Computed values

## TmCsS2 (space group R-3m), +2% biaxial strain in the (0001) plane, other dimensions held
r²SCANh results
net magnetization: 0.50 μB/atom

## PtMnFe2 (space group Fm-3m)
DFT (r2SCAN) results
net magnetization: 2.53 μB/atom

## Fe2P2O7 (space group C2/m)
TPSS results
net magnetization: 0.73 μB/atom

## Cu3Ni4 (space group I4/mmm)
HISS results
net magnetization: 0.43 μB/atom

## CrZnF6 (space group R-3)
DFT (PBEsol) results
net magnetization: 0.25 μB/atom

## GaCo4Sc5 (space group P4/mmm), +2.4% uniaxial strain along [100]
TASK results
net magnetization: 0.14 μB/atom

## Fe3Sn2 (space group R-3m)
PBEsol+SOC results
net magnetization: 1.19 μB/atom
lab value: net moment = 1.26 μB/atom (roughly, at 5 K, by magnetometry, on a single crystal)

## VSnS3Se (space group P3m1)
DFT (LDA) results
net magnetization: 0.08 μB/atom

## Ni2Rh7 (space group P-31m)
r²SCAN+rVV10 results
net magnetization: 0.46 μB/atom

## Mn3Mo5 (space group P4/mmm)
DFT (PBEsol) results
net magnetization: 0.37 μB/atom

## Co8W3Ta (space group P-4m2)
DFT (LDA) results
net magnetization: 0.00 μB/atom

## Ag2NiFe (space group P4mm)
DFT (r2SCAN) results
net magnetization: 0.93 μB/atom